Computed values

1. O4 Ti1 Zn2 (P-3m1): evGW0@r2SCAN calculated minimum direct band gap 5.031 eV; vs experimental value: O4 Ti1 Zn2 (cubic inverse spinel, Fd-3m): optical gap = 3.44 eV (direct Tauc plot, phase assigned within multiphase powder, diffuse reflectance Tauc plot)
2. Al3 As1 N1 P1 (P3m1): HSE06 calculated minimum direct band gap 0.186 eV
3. Ca2 Cl6 Sr1 (P-62m), using the Ca2SrBr6 cell parameters: PBEsol calculated minimum direct band gap 4.231 eV
4. HgZn4S5 (I-4), +1.6% biaxial strain in the (001) plane: r2SCAN0 calculated minimum direct band gap 3.398 eV
5. Cd1 Se4 Te1 Zn4 (Imm2): PBE0 calculated minimum direct band gap 2.288 eV
6. Zn4CdS5 (I-4m2): r²SCAN calculated minimum direct band gap 2.303 eV; vs experimental value: Zn4CdS5 (alloy, F-43m): band gap = 3.25 eV (film, 190 nm, optical absorption)
7. Al1 Hf1 Li1 Pd1 (F-43m): WC calculated minimum direct band gap 1.309 eV
8. Ba1 Cu1 P1 (P-6m2): HSE06 calculated minimum direct band gap 1.281 eV
9. Ba4 Ge1 S5 (I4), pressurized to 2 GPa: HSE06 calculated minimum direct band gap 3.017 eV
10. Ca1 O8 P2 Zr1 (C2/m), using the SrZrP2O8 cell parameters: LDA calculated minimum direct band gap 3.712 eV
11. B2S3 (Cmc21), +1% uniaxial strain along [100], other dimensions held: HSE06 calculated minimum direct band gap 3.088 eV
12. Nb1 O6 Sc1 Sn2 (Amm2): HSE06 calculated minimum direct band gap 3.355 eV
13. Sn2GeSiO8 (Imm2): GW (G₀W₀@r2SCAN) calculated minimum direct band gap 4.019 eV
14. Au1 Cs3 F6 (P-1), pressurized to 4 GPa: HSE12 calculated minimum direct band gap 4.123 eV
15. wurtzite ZnSe, ε = +1% along [11-20], all other strain components zero: HSE06 calculated minimum direct band gap 2.409 eV; vs experimental value: unstrained ZnSe (wurtzite, P63mc): band gap = 2.8 eV (0 K, direct)
16. Ca2 O7 V2 (P-1): HSEsol calculated minimum direct band gap 4.558 eV; vs experimental value: band gap = 2.67 eV (powder, UV-visible absorption edge)
17. Al1 As1 Ga2 N2 (Cm): HISS+SOC (remark: doubtful) calculated minimum direct band gap 0.667 eV
18. tetragonal KN3, uniaxial [100] strain of -2%: HSE06 calculated minimum direct band gap 5.545 eV
19. 3R-MoSe2, uniaxial [11-20] strain of -1%: M11 calculated minimum direct band gap 6.089 eV; vs experimental value: unstrained MoSe2 (2H, P63/mmc): smallest direct gap = 1.69 eV (single crystal, 77 K, A exciton series limit, E perpendicular to c, exciton absorption series)
20. Cl2 I4 Rb2 Zr1 (C2/m), (001) in-plane biaxial strain of +0.5%: HSE06 calculated minimum direct band gap 3.003 eV, E(ε) − E(0) 0.205 meV atom⁻¹, ⟨σ∥⟩ (tension positive) 0.085 GPa
21. As2 Ga3 P1 (Pmm2): N12 calculated minimum direct band gap 0.968 eV
22. rock-salt BaO (Fm-3m), +0.5% biaxial strain in the (001) plane: DD-r2SCANH calculated minimum direct band gap 4.143 eV; vs experimental value: unstrained BaO (NaCl type, Fm-3m): smallest direct gap = 3.98 eV (single crystal, 2 K, direct gap at X point)
23. Cd1 Mg1 S1 Se1 (P3m1), pressurized to 4 GPa: HSE06 calculated minimum direct band gap 2.579 eV
24. La1 S3 Sc1 (Cmcm), using the LaYS3 cell parameters: PBEsol calculated minimum direct band gap 0.987 eV